Mg4La2PtAg intermetallic (space group #38), (010) surface plane, t_film = 8.8 Å
functional: HISS
density of states within about 0.2 eV of the Fermi energy: 0.565 states/eV per atom

triclinic CuWO4 (space group P-1)
functional: optB88-vdW
remark: not the ground state
maximum atom-resolved spin moment: 0.002 Bohr magnetons
measured: ordered moment = 0.67 μB (for Cu)

indium vanadium oxide In2V2O7 (space group #12)
functional: PET-OMat-S (machine-learned potential)
VRH shear modulus G: 36.84 GPa
E_VRH: 100.2 GPa
ν_VRH: 0.360
longitudinal wave velocity of the polycrystalline aggregate: 5.934 km s⁻¹
S-wave velocity of the polycrystalline material: 2.775 km s⁻¹
Debye temperature from elastic constants: 386.0 K

Sr2AuGe3 (space group Fmmm), neutral Ge vacancy (site 2 of 2), 24-atom cell, from the pure elements
functional: GGA-PBEsol
defect formation energy: 1.55 eV

Pd4Au3 intermetallic, (001)-oriented film, ~10 Å slab cut parallel to {110} of the cubic parent structure, with Pt occupying the outermost Pd sites
functional: OFR2
calculated Eg: 0.00 eV

TiV2 intermetallic (space group #139)
functional: GGA-PBEsol
remark: without LO-TO splitting
highest-frequency Γ mode without LO–TO splitting: 267 1/cm

La2CrO6 (space group C2/c), (001) surface, 16.0 Å film
functional: BEEF-vdW
remark: doubtful: it includes the strain energy of another functional's geometry
specific surface energy: 0.64 J m-2

BaCaAsF, (101) film, about 8 Å thick (on the ordered crystal's own axes), with Pb for the outermost Ca
functional: sX-LDA
calculated direct gap Eg,dir: 1.133 eV

Co3Ni intermetallic (space group #59)
functional: r²SCAN
length of lattice vector a: 3.997 angstrom
b lattice parameter: 4.965 angstrom
c: 4.269 angstrom
density: 9.231 g/cm^3
mean nearest-neighbour (NN) spacing: 2.450 angstrom
closest atom–atom distance: 2.448 angstrom

In2GaAs3 (space group Pm), S substituting for As (site 3 of 6), 1 in 12
functional: r2SCAN+SOC
remark: doubtful: it includes the strain energy of another functional's geometry
energy of substitution: 0.00 eV

barium lanthanum fluoride BaLaF5 (space group #15), K_Ba, 1 of 6 replaced
functional: r²SCAN
length of lattice vector a: 4.527 angstrom
b lattice parameter: 16.80 angstrom
c: 6.110 angstrom
doped-site bond distance d_avg, averaged over the 8 nearest neighbours: 2.794 angstrom
lattice volume change on a per-atom basis: 0.298 %

RbScGeCl6 (space group #149), Va_Cl×, supercell of 27 atoms
functional: GGA-PBEsol
calculated largest spacing between adjacent energy levels near the Fermi level: 1.974 eV
calculated energy gap between occupied and unoccupied states: 0.703 eV

magnesium lanthanum germanide Mg6La2Ge3, (10-10)-oriented film, ~7 Å thick, indexed on the ordered crystal's axes
functional: GGA-PBEsol
calculated Eg: 0.00 eV

zirconium zinc nitride Zr3ZnN (space group #63), (110) surface plane, t_film = 12.7 Å
functional: HSE
remark: doubtful: it includes the strain energy of another functional's geometry
specific surface energy: 2.17 J m-2

Li2In4Bi2SeS3 (space group C2)
functional: r²SCAN
remark: doubtful
density of states within about 0.4 eV of the Fermi energy: 0.095 states/eV per atom

CrB (space group Cmcm)
functional: HISS
density of states within about 0.2 eV of the Fermi energy: 0.410 states/eV per atom
⟨vF⟩: 5.104 10⁵ m/s

yttrium neptunium hydride YNpH4 (space group #123)
functional: vdW-DF2
net spin moment: 0.70 μB/atom

Tm2Ni2Al intermetallic (space group #71)
functional: PBEsol+SOC
density of states within about 0.2 eV of the Fermi energy: 4.033 states/eV per atom
maximum atom-resolved spin moment: 1.175 Bohr magnetons
maximum magnitude of the site-projected orbital moment: 2.243 Bohr magnetons

Au4Cu3 intermetallic (space group #139)
functional: DFT-LDA
density of states within about 0.4 eV of the Fermi energy: 0.256 states/eV per atom

SrPdP (space group P-6m2), (11-20) surface, 10.2 Å film
functional: BLYP
remark: doubtful: it includes the strain energy of another functional's geometry
specific surface energy: 0.81 J m-2

iridium monosilicide (IrSi) (space group #14), (100) surface plane, t_film = 4.2 Å
functional: optPBE-vdW
specific surface energy: 1.56 J m-2

Ru5Ni3 intermetallic (space group #12)
functional: r²SCAN
density of states within about 0.4 eV of the Fermi energy: 1.223 states/eV per atom

manganese vanadium tin selenide MnVSn2Se8 (space group #2)
functional: HSE
remark: not the ground state; doubtful: it includes the strain energy of another functional's geometry
formation energy per atom: -0.49 eV per atom

Mg3PdZn intermetallic, (110)-oriented film, ≈9-Å-thick layer with the outermost Mg substituted by Cd, indices in the ordered crystal's lattice basis
functional: HSE
calculated Eg: 0.00 eV

Y8CGe3Te4 (space group R-3m), neutral Te vacancy (site 2 of 2), 32-atom cell
functional: PBEsol0
remark: doubtful: the moment doesn't fit the electron count, so bands are partly filled on this k-mesh
calculated energy gap between occupied and unoccupied states: 0.000 eV
cell spin magnetic moment: 1 Bohr magnetons
maximum atom-resolved spin moment: 0.036 Bohr magnetons

TiIrZn2 intermetallic (space group #216), Ta_Ti, 1 of 8 replaced
functional: r2SCAN+SOC
density of states within about 0.4 eV of the Fermi energy: 0.598 states/eV per atom

La3Cu2Zn intermetallic (space group #123)
functional: PET-OMAD-S (machine-learned potential)
formation energy per atom: -0.26 eV per atom

nickel platinum fluoride Ni2PtF8 (space group #12)
functional: GGA-PBEsol
remark: not the ground state
maximum atom-resolved spin moment: 1.637 Bohr magnetons

Zr6CO (space group #155), Va_Zr× (next to 2 O), 32-atom cell, μi = μi(pure element)
functional: GGA-PBEsol
defect formation energy: 2.87 eV

protactinium diphosphide (PaP2) (space group #129), Va_P× (5-fold site), P-rich environment, 24 atoms per supercell
functional: GGA-PBEsol
defect formation energy: 3.21 eV

scandium hafnium nitride Sc2HfN2 (space group #166)
functional: r²SCAN
density of states within about 0.4 eV of the Fermi energy: 0.526 states/eV per atom

Y3Si4 (space group Cmcm), Ga substituting for Si (next to 3 Si and 6 Y), 6.25% Ga
functional: HSE
remark: doubtful: this method may have relaxed the cell to another structure than the given one
density of states within about 0.4 eV of the Fermi energy: 0.327 states/eV per atom